- TaCu3Te2S2 [Cmm2]: HSE06+D3 volume per atom 22 Å3/atom
- NaInTe2 (sodium indium telluride) [Ibam]: HSE06 volume per atom 32 Å3/atom [observed: NaInTe2 (I4/mcm): volume = 31.53 Å³/atom (diffraction)]
- ordered Mg0.8Zn0.2Se [R3m]: r2SCAN+rVV10 volume per atom 25 Å3/atom
- CoCu2GdBa2O7 [Pmmm]: r2SCAN+U volume per atom 13 Å3/atom
- Sr15Cu8GaIr8O48 [P1]: r2SCAN+U volume per atom 12 Å3/atom
- Cu12As4S13 tennantite: r2SCAN volume per atom 18 Å3/atom [observed: volume = 18.24 Å³/atom (diffraction)]
- Sr4AuCd3 [Pmm2]: r2SCAN volume per atom 34 Å3/atom
- CsBr2F [P4/mmm]: HSE06+D3 volume per atom 32 Å3/atom